DFT results

| formula | space group | case | lab value | theory | remark | result |
|---|---|---|---|---|---|---|
| YRh2Ga2 | P4/nmm | (100) surface, 4.2 Å thick film | - | DFT (r2SCAN) | - | mean distance to the nearest neighbour 2.511 Å; distance between the film's outermost nuclei 2.894 Å; shortest distance between two atoms 2.451 Å |
| SrPd2ZnGa | I-4m2 | neutral Sr vacancy, 25-atom host supercell | - | OFR2 | - | density of states within about 0.4 eV of the Fermi level 0.422 states/eV per atom |
| hexagonal gadolinium oxide | P-3m1 | As atom occupying an O lattice site (4-fold site), 1 in every 18 substituted | undoped Gd2O3 (Ia-3): band gap = 5.2 eV | HISS | - | calculated widest gap near the Fermi level 2.086 eV; calculated gap between filled and empty levels 1.619 eV; net spin moment of the cell 85 μB; largest spin moment on one atom 6.963 μB |
| Al5GaN2As4 | Cm | - | - | DFT-PBEsol | - | density of states within about 0.4 eV of the Fermi level 0.137 states/eV per atom |
| UCoGa5 | P4/mmm | - | - | rVV10 | - | density of states within about 0.4 eV of the Fermi level 1.039 states/eV per atom |
| K2AcBiSe4 | P2/m | neutral Bi vacancy, 32-atom host supercell | - | hybrid DFT (HSE06) | doubtful: the run may have ended in a false, metastable or unconverged electronic or spin state | calculated widest gap near the Fermi level 2.476 eV |
| Rh4NiSi2 | R-3m | - | - | PET-OMat-S (machine-learned potential) | - | bulk modulus 207 GPa |
| Ti3Sb | Pm-3m | (111) surface, 9.5 Å thick film | - | DFT-PBEsol | - | surface energy 1.43 J/m2 |
| BaPdZnSb2 | P4/nmm | - | - | PET-MAD-S 1.6 (machine-learned potential) | - | bulk modulus 59 GPa |
| Tl2Se3 (thallium(III) selenide) | C2/c | (010) surface, 9.4 Å thick film | - | DFT-PBEsol | - | surface energy 0.22 J/m2 |
| WRhPt3Ni | Cmcm | (110) surface, 8.1 Å thick film | - | DFT-PBEsol | - | density of states within about 0.2 eV of the Fermi level 1.257 states/eV per atom; spin polarisation near the Fermi level -14.78 %; largest spin moment on one atom 0.515 μB |
| SrMg4AgZn2 | R-3m | - | - | DFT-PBEsol | - | elastic constant C33 42.30 GPa; elastic constant C44 18.82 GPa; Poisson's ratio (Hill average) 0.279 |
| MnCoB2 | Pmc2_1 | - | - | OFR2 | - | density of states within about 0.4 eV of the Fermi level 0.579 states/eV per atom; spin polarisation near the Fermi level -36.62 %; largest spin moment on one atom 1.819 μB |
| FrNa2SbS4 | I-42m | neutral Sb vacancy, 32-atom cell, from the pure elements | - | N12 | doubtful: it includes the strain energy of another functional's geometry | formation energy 4.21 eV |
| Mg2PdBi | P4/mmm | neutral Pd-on-Mg antisite, 32-atom host supercell | - | DFT (r2SCAN) | - | mean outward shift of the defect site's first shell of neighbours -0.051 Å; largest shift of a host atom 0.335 Å |
| V3B2 | P4/mbm | - | - | HISS | - | density of states within about 0.4 eV of the Fermi level 0.227 states/eV per atom |
| Pd3Sn | R-3m | - | Pd3Sn (Pm-3m): volume = 15.61 Å³/atom (diffraction) | SCAN+rVV10 | - | volume 15.8 Å³/atom |
| Ti2CrCN2 | Immm | - | - | DFT (r2SCAN) | - | lattice constant a 2.995 Å; lattice constant b 4.220 Å; lattice constant c 8.991 Å; density 5.487 g/cm³; mean distance to the nearest neighbour 2.097 Å; shortest distance between two atoms 2.090 Å |
| TiNb2C | P6_3/mmc | (10-10) surface, 13.3 Å thick film | - | HISS | - | work function 3.31 eV |
| Ba2YInSe5 | P2_1 | Te atom occupying a Se lattice site (next to 1 Y), 1 in every 20 substituted | - | DFT-PBEsol | - | substitution energy 0.84 eV |
| TiPd2Zn3 | P4mm | - | - | MACE-MPA-0 (machine-learned potential) | - | formation energy -0.42 eV/atom |
| In5GaP5As | Pmm2 | neutral In vacancy (site 3 of 5), 24-atom cell, from the pure elements | - | DFT (r2SCAN) | - | formation energy 4.69 eV |
| TiRhCo2 | P4/mmm | neutral Ti vacancy, 32-atom cell | - | r2SCAN+rVV10 | - | density of states within about 0.4 eV of the Fermi level 0.747 states/eV per atom; spin polarisation near the Fermi level -65.95 %; net spin moment of the cell 24.85 μB; largest spin moment on one atom 1.789 μB |
| SnGe3Si6 | Imm2 | As substituting for Si (site 1 of 6), 1 in 18 | - | DFT (LDA) | - | calculated gap between filled and empty levels 0.000 eV |